v2-sregTM predicts that VWS3Se (space group P3m1) (on the lattice of TaWS3Se) has a net spin moment of 0.15 μB per atom.
WC predicts that InAg (space group P63/mmc) has a density of states within about 0.2 eV of the Fermi energy of 0.434 states/eV per atom and a Fermi velocity averaged over the Fermi surface of 10.51 10⁵ m/s.
r2SCAN meta-GGA gives LaGaSe2 (space group Pmn21) a formation enthalpy of -1.57 eV atom⁻¹.
r2SCAN meta-GGA gives FeB-type TiSi (+1.12% shear strain between [100] and [010]) a ⟨dNN⟩ of 2.474 Å, a distance from silicon to the closest atom in its first coordination shell of 2.387 Å and a maximum distance from Si to its first-shell neighbors of 2.753 Å.
HSE06 hybrid DFT predicts that MnSnAl intermetallic (space group P4_2/mmc) (remark: doubtful; without LO-TO splitting) has a highest optical phonon frequency at Γ of 294 cm^-1.
DFT (PBEsol) gives ordered Sn0.4Si0.2Ge0.4 (space group R3m) (at 6 GPa) (remark: without LO-TO splitting) a highest optical phonon frequency at Γ of 387 cm^-1.
r2SCAN+SOC gives BaPdZn2 intermetallic (space group R-3m) (+3.6% biaxial strain in the (0001) plane) a density of states within about 0.2 eV of the Fermi energy of 0.507 states/eV per atom, a Fermi velocity averaged over the Fermi surface of 5.606 10⁵ m/s, an E_strained − E_unstrained of 26.45 meV atom⁻¹ and an average of the two in-plane principal stresses (tension taken as positive) of 4.657 GPa.
DFT (PBEsol) gives CdPbSe2 (cadmium lead selenide) (space group Pmc2_1) an electron effective mass m* of 0.45 mₑ.
DFT (PBEsol) gives CdSiBr6 (space group R-3) a calculated Eg of 1.18 eV.
r2SCAN meta-GGA predicts that KMgSbCl6 (space group P312) has a formation enthalpy of -1.68 eV atom⁻¹.
SCAN+rVV10 predicts that Sc3GaAl2N6 (scandium gallium aluminum nitride) (space group P3m1) has a formation enthalpy of -1.58 eV atom⁻¹.
DFT (PBEsol) gives ordered Sn0.1Si0.9 (space group I-4) a c13 of 58.32 GPa, a c33 of 143.5 GPa, a c44 of 67.74 GPa, a Voigt-Reuss-Hill Poisson ratio ν_VRH of 0.234, a Vickers hardness (empirical model) of 8.459 GPa and a vL (polycrystal) of 7.443 km/s.
r2SCAN meta-GGA predicts that Co3NiSi8 (cobalt nickel silicide) (space group Pm-3m) (+3% biaxial strain in the (110) plane) has an electron-phonon resistivity at 300 K of 11.0 μΩ cm.
r2SCAN meta-GGA predicts that Na3LiSr2Se4 (sodium lithium strontium selenide) (space group Cm) has an average distance d_avg from Li to the 4 nearest atoms of 2.800 Å and an average distance d_avg from Na to the 4 nearest atoms of 2.858 Å.
DFT (PBEsol) gives SrPtGe3 (strontium platinum germanide) (space group I4mm) a min. optical phonon freq. at Γ (imag. as negative) of 90.09 cm^-1.
DFT (PBEsol) gives In3Al2P4Sb (space group Imm2) a min. optical phonon freq. at Γ (imag. as negative) of 40.38 cm^-1.
r2SCAN meta-GGA predicts that IrSiTe (space group P2_1/c) has a cell parameter a of 6.358 Å, a b lattice parameter of 6.290 Å, a c of 6.362 Å, a density ρ of 9.905 g/cm³, a ⟨dNN⟩ of 2.464 Å and a ∠(a, c) of the conventional cell of 113.5 °.
HSE06 hybrid DFT predicts that Hf2ZrTaTi8 intermetallic (space group C2/m) has a density of states within about 0.4 eV of the Fermi energy of 0.762 states/eV per atom and an enthalpy of mixing ΔH_mix from the Immm end members HfZrTi4 and HfTaTi4 of 5.473 meV atom⁻¹.
HSE06 hybrid DFT gives Hf2Ta2CN3 (space group Cmmm) a density of states within about 0.2 eV of the Fermi energy of 0.276 states/eV per atom.
DFT (PBEsol) gives Mg2CdZnO4 (magnesium cadmium zinc oxide) (space group P-4m2) (at 4 GPa) (remark: without LO-TO splitting) a highest optical phonon frequency at Γ of 627 cm^-1.
rVV10 gives SrBi2S4 (strontium bismuth sulfide) (space group R-3m) (remark: without LO-TO splitting) a highest optical phonon frequency at Γ of 255 cm^-1.
DFT (PBEsol) gives NaMgAs (space group F-43m) (remark: without LO-TO splitting) a highest optical phonon frequency at Γ of 227 cm^-1.
HSE06 hybrid DFT predicts that AuInPd2 (space group P4/mmm) has a mean atomic volume of 16.8 Å³ per atom.
DFT-LDA predicts that Hf2PtSe6 (space group R-3) (on the lattice of Hf2ZrSe6) has a calculated Eg of 0.57 eV.
r2SCAN meta-GGA gives GaAlBP3 (space group P3m1) (-0.75% biaxial strain in the (0001) plane) a calculated min. direct gap of 1.454 eV.
TASK predicts that Zn4Se3Te (space group P3m1) has a calculated min. direct gap of 1.922 eV.
GFN1-xTB (tight binding) predicts that zincblende GaAs (+2% biaxial strain in the (110) plane, other dimensions held) has an E_strained − E_unstrained of 7.762 meV atom⁻¹ and an average of the two in-plane principal stresses (tension taken as positive) of 2.443 GPa.
optPBE-vdW predicts that Y3ZnAl2 (space group P4/mmm) has a formation enthalpy of -0.45 eV atom⁻¹.
mBEEF gives Rb2Mg2PAs (space group P4mm) a formation enthalpy of -0.77 eV atom⁻¹.
When TaS2 (2H, P63/mmc) is measured, the highest zone-centre phonon is 404 cm⁻¹ (single crystal, 300 K, Raman spectroscopy). r2SCAN+D3(BJ) gives 1T-TaS2 (space group P-3m1) (remark: without LO-TO splitting) a highest optical phonon frequency at Γ of 382 cm^-1.
r2SCAN meta-GGA predicts that Ga3N2As (space group P3m1) (+2% biaxial strain in the (10-10) plane) has a min. optical phonon freq. at Γ (imag. as negative) of 48.03 cm^-1.
MACE-MPA-0 (machine-learned potential) predicts that Sc2AsSe (space group P4/mmm) has a G_Hill of 56.41 GPa, a Young's modulus (Voigt–Reuss–Hill average) of 137.6 GPa, a c11 of 151.7 GPa, a c12 of 71.43 GPa, a c13 of 20.92 GPa and a c33 of 205.9 GPa.